{"compound": "Mg3Au", "space_group": "#194", "method": "PBE", "lattice constant a [Å]": 4.712, "lattice constant c [Å]": 8.511, "density [g/cm³]": 5.476, "mean distance to the nearest neighbour [Å]": 2.752, "shortest distance between two atoms [Å]": 2.721, "expt.": "a = 4.63, c = 8.44 Å (DO_18)"}
{"compound": "SiO2 (silica)", "space_group": "#152", "method": "LDA", "lattice constant a [Å]": 4.866, "lattice constant c [Å]": 5.365, "expt.": "a = 4.913, c = 5.405 Å (alpha-quartz, powder XRD)"}
{"compound": "Ti2CN", "space_group": "#166", "system": "Zr_{Ti}, 7.14% Zr", "method": "PBE", "lattice constant a [Å]": 3.053, "lattice constant c [Å]": 15.01, "mean distance from the doped site to its 6 nearest neighbours [Å]": 2.223, "change in volume per atom [%]": 2.210}
{"compound": "alpha-cadmium sulfate", "system": "Li_{Cd}, 1 in 4", "method": "PBE", "lattice constant a [Å]": 6.556, "lattice constant b [Å]": 4.793, "lattice constant c [Å]": 4.869, "mean distance from the doped site to its 6 nearest neighbours [Å]": 2.245, "change in volume per atom [%]": -2.190}
{"compound": "HfTiO4 (hafnium titanate)", "space_group": "#119", "method": "PBEsol", "lattice constant a [Å]": 3.869, "lattice constant c [Å]": 10.04, "density [g/cm³]": 6.419, "mean distance to the nearest neighbour [Å]": 1.974, "shortest distance between two atoms [Å]": 1.965, "expt.": "HfTiO4 (Pbcn): density = 7.21 g/cm³"}
{"compound": "Ti2NP", "space_group": "#166", "system": "Se_{P}, 14.3% Se", "method": "PBE", "lattice constant a [Å]": 3.192, "lattice constant c [Å]": 17.02, "mean distance from the doped site to its 6 nearest neighbours [Å]": 2.607, "change in volume per atom [%]": 1.143}
{"compound": "α-LiAlO2", "space_group": "R-3m", "system": "Cd substituting for Al, under +1% of biaxial strain in the (0001) plane ({111} on the underlying cubic axes), 14.3% Cd", "method": "PBEsol", "lattice constant a [Å]": 2.831, "lattice constant c [Å]": 14.40, "mean distance from the doped site to its 6 nearest neighbours [Å]": 2.143, "change in volume per atom [%]": 1.719}
{"compound": "WC-type tungsten mononitride", "method": "PBEsol", "lattice constant a [Å]": 2.847, "lattice constant c [Å]": 2.878, "density [g/cm³]": 16.26, "mean distance to the nearest neighbour [Å]": 2.185, "shortest distance between two atoms [Å]": 2.185, "expt.": "a = 2.893, c = 2.826 Å (delta, hexagonal), density = 15940 kg/m³ (hexagonal)"}
{"compound": "W4Se5S3", "space_group": "Cm", "system": "P substituting for Se (site 3 of 5), 1 in 10", "method": "PBE+D3(BJ)", "lattice constant a [Å]": 25.37, "lattice constant b [Å]": 3.236, "lattice constant c [Å]": 5.595, "mean distance from the doped site to its 3 nearest neighbours [Å]": 2.413, "change in volume per atom [%]": -1.522}
{"compound": "PtSi4", "space_group": "#125", "method": "PBE", "lattice constant a [Å]": 5.749, "lattice constant c [Å]": 4.618}
{"compound": "ZrCl3 (zirconium trichloride)", "space_group": "#193", "system": "Hf_{Zr}, under +1.6% of biaxial strain in the (0001) plane, 16.7% Hf", "method": "rev-vdW-DF2", "lattice constant a [Å]": 6.468, "lattice constant c [Å]": 5.999, "mean distance from the doped site to its 6 nearest neighbours [Å]": 2.512, "change in volume per atom [%]": -0.357}
{"compound": "Mg2GeSiN4", "space_group": "#7", "method": "PBE", "lattice constant a [Å]": 5.126, "lattice constant b [Å]": 5.429, "lattice constant c [Å]": 8.325, "density [g/cm³]": 3.729, "mean distance to the nearest neighbour [Å]": 1.853, "β of the conventional cell [°]": 127.9}
{"compound": "Na6ZnGa2", "space_group": "#12", "method": "PBEsol", "lattice constant a [Å]": 9.144, "lattice constant b [Å]": 5.315, "lattice constant c [Å]": 10.17, "density [g/cm³]": 2.423, "mean distance to the nearest neighbour [Å]": 2.881, "β of the conventional cell [°]": 108.1}
{"compound": "Al (aluminum)", "method": "PBE", "lattice constant a [Å]": 4.040, "expt.": "a = 4.04 Å (fcc, 298 K)"}
{"compound": "Ag2ZnO4", "space_group": "I41/amd", "system": "Ga substituting for Zn, 1 in 4", "method": "PBEsol", "lattice constant a [Å]": 5.812, "lattice constant c [Å]": 10.82, "mean distance from the doped site to its 4 nearest neighbours [Å]": 1.867, "change in volume per atom [%]": 0.217}
{"compound": "MoReS4", "system": "isolated sheet", "method": "PBEsol", "lattice constant a [Å]": 3.086, "lattice constant b [Å]": 5.461, "height between the outermost atoms [Å]": 3.293}